1. Ni<sub>6</sub>AgSb (space group P-6m2): SevenNet-l3i5 (machine-learned potential) E<sub>form</sub> -0.01 eV per atom
2. D022 VNi<sub>3</sub>, -1.5% (001) biaxial strain: r2SCAN+rVV10 volume per atom 10.6 Å3/atom; vs measured: unstrained VNi3 (I4/mmm): volume = 11.14 Å³/atom (diffraction)
3. Mg<sub>4</sub>IrCuGe<sub>2</sub> (space group P-6m2): DFT-r2SCAN E<sub>form</sub> -0.30 eV per atom
4. InBSb<sub>2</sub> (space group P-4m2): DFT-PBEsol (remark: without LO-TO splitting) highest-frequency Γ mode without LO–TO splitting 494 cm⁻¹